* SnPtSe4 in P-3m1, no. 164, constrained to the VPtSe4 lattice: DFT-LDA theoretical VBM–CBM gap 0.00 eV
* GaAl4P4As in R3m, no. 160, under 4 GPa pressure: DFT-LDA theoretical VBM–CBM gap 1.21 eV
* In2AlN3 in Cmc21, no. 36, -3% [010] uniaxial strain, lateral dimensions fixed: GGA-PBEsol theoretical VBM–CBM gap 0.99 eV
* NaCl-type rubidium bromide: GW (G₀W₀@LDA) theoretical VBM–CBM gap 6.69 eV; vs observed: band gap = 7.2 eV
* Sc2InN3 in Immm, +2.25% shear strain between [100] and [010]: HSE06 hybrid DFT theoretical VBM–CBM gap 2.25 eV
* BaSrF2Cl2 in Imma, -0.75% uniaxial strain along [001]: GGA-PBE theoretical VBM–CBM gap 5.70 eV
* yttrium iodide, atomically thin sheet, constrained to the BiI3 lattice: LAK theoretical VBM–CBM gap 3.75 eV
* MgZnO2 in R3m, at 0.5 GPa: WC theoretical VBM–CBM gap 1.62 eV; vs observed: Mg0.5Zn0.5O (alloy): band gap = 4.5 eV (film)
* ZrHfTi2O8 in P-1, no. 2, under biaxial strain of +2% in the (001) plane: GLLB-SC theoretical VBM–CBM gap 4.23 eV
* BaCaTi2O6 in Imm2, no. 44, constrained to the BaSrTi2O6 lattice: RPBE theoretical VBM–CBM gap 2.35 eV
* Fe2CoPd in P4/mmm, no. 123, under biaxial strain of -1% in the (001) plane: GGA-PBEsol theoretical VBM–CBM gap 0.00 eV
* barium selenate in F-43m, no. 216: HSE06@PBE theoretical VBM–CBM gap 5.30 eV
* In2PSb in P-4m2, no. 115, constrained to the In2AsSb lattice: HSE06 hybrid DFT theoretical VBM–CBM gap 0.26 eV
* In2AlP3 in P3m1, no. 156, constrained to the In2AlAs3 lattice: GW (G₀W₀@PBE) theoretical VBM–CBM gap 1.05 eV
* K3B2Nb3O12 in P31m, +2.4% biaxial strain in the (0001) plane, other dimensions held: r2SCAN meta-GGA theoretical VBM–CBM gap 2.49 eV
* W4S5Se3 in P1: PBE+D3(BJ) theoretical VBM–CBM gap 0.90 eV
* PbO, sheet: HSE06 hybrid DFT theoretical VBM–CBM gap 3.36 eV
* B1 zirconium nitride, under biaxial strain of +2.4% in the (001) plane: DFT-LDA theoretical VBM–CBM gap 0.00 eV; vs observed: unstrained ZrN (Fm-3m): band gap = 0 eV (a metal, no gap)
* cubic rubidium cadmium fluoride, shear strain of +1.5% between the [001] and [110] directions: GW (G₀W₀@PBE) theoretical VBM–CBM gap 6.06 eV
* CrFeBr6, atomically thin sheet, biaxial strain ε_∥ = -0.8%: rSCAN (remark: not the ground state) theoretical VBM–CBM gap 0.99 eV
* BaFCl in P4/nmm, no. 129, (001) in-plane biaxial strain of +2.25%, no out-of-plane cell relaxation: HSE06@PBE theoretical VBM–CBM gap 6.92 eV
* Ga2TeSe in P3m1, no. 156: r2SCAN+D4 theoretical VBM–CBM gap 0.47 eV; vs observed: GaTe0.5Se0.5 (alloy, monoclinic, C2/m): band gap = 1.8 eV (nanostructure, photoluminescence)
* IGZO in R3m, no. 160, under biaxial strain of +1% in the (0001) plane: HSEsol theoretical VBM–CBM gap 2.87 eV; vs observed: unstrained InGaZnO4 (phase not stated): band gap = 3.4 eV
* CdZnSSe in P3m1: PBE0 theoretical VBM–CBM gap 2.51 eV; vs observed: Cd0.5Zn0.5S0.5Se0.5 (wurtzite, P63mc): band gap = 2.45 eV (film, 300 K, optical transmission)
* carbon in R-3m, no. 166, under biaxial strain of -3% in the (0001) plane: mBJ theoretical VBM–CBM gap 0.00 eV; vs observed: unstrained C (diamond, Fd-3m): band gap = 5.5 eV
* Ta2Nb3As5 in C2/m, at 3 GPa: GGA-PBEsol theoretical VBM–CBM gap 0.00 eV
* rock-salt ScN in Fm-3m, -2.4% uniaxial strain along [110], other dimensions held: WC theoretical VBM–CBM gap 0.00 eV; vs observed: unstrained ScN (Fm-3m): band gap = 0.9 eV
* Ta3NbO10 in Pmm2, no. 25, under biaxial strain of +1.5% in the (001) plane: GGA-PBE theoretical VBM–CBM gap 1.70 eV
* SiGeP2O in P21: LAK theoretical VBM–CBM gap 1.77 eV
* Ga3PAs2 in P3m1, no. 156, under biaxial strain of +1.5% in the (0001) plane: PBE0@PBE theoretical VBM–CBM gap 1.67 eV
* rutile titanium dioxide, under biaxial strain of +0.5% in the (001) plane: HSE06 hybrid DFT theoretical VBM–CBM gap 3.39 eV; vs observed: unstrained TiO2 (rutile, P42/mnm): band gap = 3.05 eV (crystalline)
* RuCu2Al in Fm-3m, no. 225, constrained to the ZrCu2Al lattice: GGA-PBEsol theoretical VBM–CBM gap 0.00 eV